the (11-20) Cd1 Pb2 Sn1 Te4 surface in R3m, #160 (8.9 Å thin film) was studied in DFT-PBEsol, where its calculated bandgap energy equals 0.61 eV.
Ge4 Se3 Sn1 Te2 in I4mm, #107 was studied in r²SCANh, where its calculated bandgap energy equals 0.68 eV.
Cs2In2As2O in C2/m was studied in HSE12, where its effective mass of electrons equals 0.19 m_0.
Bi-site As in Bi1 Na2 Rb1 in Pmmn, #59 (with 12.5% arsenic) was studied in DFT-r2SCAN, where its calculated max. energy gap near EF equals 0.260 eV and its calculated E_LUMO − E_HOMO equals 0.260 eV.
The (001) face of titanium dioxide (TiO2) in Pnma, #62 (9.0 Å thin film) was studied in HSEsol, where its IP equals 7.68 eV. In the lab, TiO2 (P42/mnm) shows an ionisation energy of 7.36 eV (single crystal, (001) face, photoelectron spectroscopy).
Within PET-OMat-S+D3(BJ) (machine-learned potential), Zn-site Ag (site 1 of 2) in In2 S5 Zn2 in R3m, #160 (1 of 8 replaced) is found to have a substitution energy E_sub of 1.18 eV.
wolframite-type iron(II) molybdate was studied in DFT-HSE06 (remark: doubtful: it includes the strain energy of another functional's geometry), where its ΔEf equals -1.79 eV atom⁻¹. In the lab, FeMoO4 (phase not stated) shows a formation enthalpy of -257 kcal/mol (298 K).
Within GAM, the (11-20) Ba1 Ga4 Pd2 Rh1 surface in R-3m, #166 (10.6 Å thin film) is found to have a density of states N(E) averaged over approximately EF ± 0.2 eV of 0.635 states/eV per atom.
Within DFT-r2SCAN, Nb-site Hf in C3 Mo2 Nb2 in C2/m, #12 (1 of 8 replaced) is found to have a density of states N(E) averaged over approximately EF ± 0.4 eV of 0.387 states/eV per atom.
the (11-20) S2 Se1 Zn3 surface in P3m1, #156 (7.7 Å thin film) was studied in PBEsol+D3(BJ), where its calculated minimum vertical band gap equals 2.218 eV.
A neutral In vacancy (site 1 of 2) in Al1 In1 N2 in Pmn21, #31 (32-atom simulation cell, with respect to the elemental phases) was studied in DFT-HSE06 (remark: doubtful: it includes the strain energy of another functional's geometry), where its formation energy E_f equals 5.96 eV.
Al2 Mn1 Si1 in P63/mmc, #194 was studied in mBEEF, where its density of states N(E) averaged over approximately EF ± 0.4 eV equals 0.451 states/eV per atom.
A neutral Pd vacancy (site 1 of 7) in Pd13 Pt2 in P-1, #2 (30-atom supercell) was studied in DFT-r2SCAN, where its density of states N(E) averaged over approximately EF ± 0.4 eV equals 1.626 states/eV per atom.
A neutral N vacancy (next to 6 Ta) in N3 Ta2 W1 in P-6m2, #187 (24-atom supercell) was studied in DFT-HSE06, where its density of states N(E) averaged over approximately EF ± 0.4 eV equals 0.289 states/eV per atom.
A substitutional Ni atom in body-centered cubic vanadium (1 of 32 replaced) was studied in DFT-r2SCAN, where its lattice parameter a equals 2.974 angstrom, its average distance from the dopant site to its 8 nearest neighbors equals 2.585 angstrom and its relative change in mean atomic volume equals -0.896 %.
the (311) L12 Pt3Sn surface in Pm-3m, #221 (4.8 Å thin film) was studied in PET-MAD-S 1.6 (machine-learned potential), where its surface formation energy equals 1.52 J/m².
Within DFT-PBEsol, Si-site Ni in Cr3Si-type trimolybdenum silicide (1 of 8 replaced) is found to have a density of states N(E) averaged over approximately EF ± 0.4 eV of 0.490 states/eV per atom.
Within AM05, the (11-20) surface of La2Pt3PdSn2 in P3m1 (4.6 Å film) is found to have a density of states N(E) averaged over approximately EF ± 0.2 eV of 0.592 states/eV per atom.
Within DFT-PBEsol, F4 Ge3 Si1 Sr4 in Pm, #6 is found to have a harmonic average of the effective mass of holes over crystal directions of 1.014 m_0 and a mixing energy relative to SrGeF and SrSiF in the R-3m structure of 2.684 meV per atom.
Within DFT-PBEsol, Cd6 S1 Se4 Te1 in C222, #21 (remark: doubtful: it relaxed to a cell whose proportions differ from the given one's by over 8%) is found to have a ΔEf of -0.53 eV atom⁻¹.
The neutral Sn self-interstitial in Si2 Sn1 in P2/m, #10 (24-atom host supercell, Si-rich regime) was studied in vdW-DF3-opt1 (remark: doubtful: it includes the strain energy of another functional's geometry), where its formation energy E_f equals 1.66 eV.
Within DFT-PBEsol, the (10-10) surface of Mg2IrAl3 in P63/mmc (13.6 Å film) is found to have a surface formation energy of 1.02 J/m².
Within DFT-HSE06, Ba4 Na1 O12 Ta3 in Im-3m, #229 is found to have a calculated bandgap energy of 4.69 eV.
the (100) Al3 As3 In2 P2 surface in C2, #5 (18.2 Å thin film) was studied in DFT-HSE06, where its calculated minimum vertical band gap equals 1.888 eV.